Simulation summary

## rhombohedral Sn4SSe2Te (space group R3m)
PET-MAD-S 1.6 (machine-learned potential) results
volume: 28 Å³ per atom

## monoclinic Ni-Bi compound NiBi2 (space group C2/m), pressurized to 1.5 GPa
SG4 results
calculated band gap: 0.0 eV

## tetragonal Cs2Na2Mg4SbAs3 (space group I4mm), ε_biax = -3.6% in the (001) plane, all other strains zero
B1WC results
calculated band gap: 1.6 eV

## RbGaGeBr6 (space group P312)
DFT-PBEsol results
remark: doubtful: two programs disagree under PBEsol
hole mass (harmonic mean over directions): 3.832 m_e

## ScHfTi2Sb2 (space group I4mm)
DFT (r2SCAN) results
volume: 20 Å³ per atom

## tetragonal lithium calcium nitride (LiCaN) (space group P42/mmc)
PBEsol+D3(BJ) results
volume: 15 Å³ per atom

## orthorhombic B3PAsSb (space group Imm2)
WC results
formation energy: 0.0 eV per atom

## V2ZrS5Te (space group P3m1)
rVV10 results
bulk modulus: 42 GPa

## YSc3Ge4 (space group Cm)
DFT (r2SCAN) results
formation energy: -0.9 eV per atom

## trigonal SnGe5Se5Te (space group P3m1), pressurized to 1 GPa
DFT (r2SCAN) results
remark: without LO-TO splitting
highest zone-center phonon: 206 cm⁻¹

## TaNbGe2Si2 (space group C2/m)
MACE-MPA-0 (machine-learned potential) results
formation energy: -0.3 eV per atom

## orthorhombic Nb (space group Cccm)
hybrid DFT (HSE06) results
volume: 18 Å³ per atom
experimental value: Nb (Im-3m): volume = 17.98 Å³/atom (diffraction)

## Sn3SiGe4 (space group Cm), +1.5% uniaxial strain along [001]
PET-OMat-S (machine-learned potential) results
energy relative to the unstrained cell: 1.268 meV/atom
uniaxial stress, positive in tension: 0.991 GPa

## monoclinic hafnium tin oxide (HfSnO4) (space group P21/c)
PET-OMat-S (machine-learned potential) results
mean lattice thermal conductivity at 300 K: 15.49 W/(m K)
mean lattice thermal conductivity at 300 K with a single isotope of each element: 15.72 W/(m K)

## orthorhombic Ag2SiS3 (space group Cmc21)
MACE-MPA-0 (machine-learned potential) results
formation energy: -0.4 eV per atom

## monoclinic sodium chromium titanium sulfide (NaCrTiS4) (space group Cm), pressurized to 10 GPa
DFT-PBEsol results
largest spin moment on one atom: 2.405 μB

## LaRh2AsP (space group I4mm)
DFT (r2SCAN) results
resistivity times mean free path, ρλ (along c): 12.03 10⁻¹⁶ Ω m²

## trigonal strontium rhodium arsenide (SrRh2As2) (space group P3221), lattice fixed to that of SrRh2P2
r2SCAN+rVV10 results
remark: doubtful: the gap is so narrow that the bands may be crossed or inverted
calculated smallest direct gap: 0.286 eV

## orthorhombic V-Mo-Ir-Rh compound VMoIrRh (space group Pmmm)
DFT (LDA) results
formation energy: -0.3 eV per atom

## tetragonal Cs2PbCl4Br2 (space group I4/mmm)
PET-MAD-S 1.6 (machine-learned potential) results
volume: 34 Å³ per atom

## orthorhombic yttrium silver germanide (Y2AgGe) (space group Amm2)
DFT (LDA) results
remark: doubtful: it includes the strain energy of another functional's geometry
formation energy: -0.6 eV per atom

## orthorhombic Pt-Au-Zn compound PtAu2Zn (space group Cmm2)
HISS results
density of states within about 0.4 eV of the Fermi level: 0.226 states/eV per atom

## rhombohedral ordered GeSe0.5Te0.5 (space group R3m), under uniaxial strain of +3% in the [1-100] direction, other dimensions fixed
r2SCAN0 results
calculated band gap: 1.2 eV

## Gd3As2Bi (space group P-3m1)
DFT-PBEsol results
lowest optical phonon at the zone centre (negative if imaginary): 73.54 cm⁻¹